| compound | space group | method | volume per atom [Å^3/atom] | lab value |
|---|---|---|---|---|
| orthorhombic Au-In-Sn compound Au4In3Sn | Pmm2 | r2SCAN+rVV10 | 20.8 | - |
| BaY2Si2O7F2 | P-1 | r²SCAN | 13.4 | volume = 13.37 Å³/atom (293 K, diffraction) |
| SiTe | Cmc21 | optB86b-vdW | 28.2 | - |
| RhSbO4 | I41md | r2SCAN+U | 11.2 | - |